Q: What does PET-MAD-S 1.6 (machine-learned potential) give for Rb2CaF4 (I4/mmm)?
A: The formation energy is -3.50 eV per atom.

Task: estimate the r2SCAN+SOC result for Hg3PtSn8 (Pm-3m, cubic).
Answer: calculated band gap 0.00 eV

Task: estimate the HSE06 result for Be2Al2Si2P3N3 (P1, triclinic).
Answer: calculated band gap 1.67 eV

Task: estimate the PBEsol result for BaFeSO6 (P312, trigonal) (remark: doubtful: the gap is so narrow that the bands may be inverted).
Answer: hole mass (harmonic mean over directions) 2.069 m_e

Q: What does PBEsol give for DyFe2O6 (P-31m, trigonal)?
A: The density is 6.357 g/cm³, the mean distance to the nearest neighbour is 1.886 Å, the lattice constant a is 4.834 Å, the lattice constant c is 4.779 Å and the mean distance from the Fe site to its 6 nearest neighbours is 1.841 Å.

Task: estimate the PET-OMAD-S (machine-learned potential) result for Ga3As3Te4Se2 (P-1, triclinic).
Answer: shear modulus (Hill average) 25.07 GPa, Young's modulus (Hill average) 64.94 GPa, Poisson's ratio (Hill average) 0.295, longitudinal speed of sound in a polycrystal 3.668 km/s, transverse speed of sound in a polycrystal 1.978 km/s and elastic Debye temperature 228.5 K

Q: What does PET-OMAD-S (machine-learned potential) give for YCu3As2 (P-3m1, trigonal)?
A: The formation energy is -0.49 eV per atom.

Q: What does PBEsol give for FeSi (R-3m, rhombohedral)?
A: The density of states within about 0.4 eV of the Fermi level is 0.509 states/eV per atom, the shear modulus (Hill average) is 124.5 GPa, the Young's modulus (Hill average) is 322.0 GPa, the elastic constant C11 is 416.9 GPa, the elastic constant C12 is 169.6 GPa and the elastic constant C13 is 189.6 GPa.
As measured, FeSi (P213) has a shear modulus of 116.5 GPa (ultrasonic interferometry with synchrotron X-rays) and a Young's modulus of 310 GPa.

Task: estimate the GAM result for SrPb4S5 (Immm, orthorhombic) (remark: doubtful).
Answer: mean electron effective mass 0.43 electron masses

Task: estimate the PBEsol result for CrPt (P4/mmm, tetragonal) (remark: not the ground state).
Answer: volume 13.2 Å³ per atom

Q: What does r2SCAN give for GeSi2 (P2/m, monoclinic)?
A: The volume is 20.9 Å³ per atom.

Q: What does PBEsol give for Mg2Ag6B (Fm-3m, cubic) (cell parameters taken from Mg2Pt6B)?
A: The resistivity at 300 K is 12.4 μΩ cm.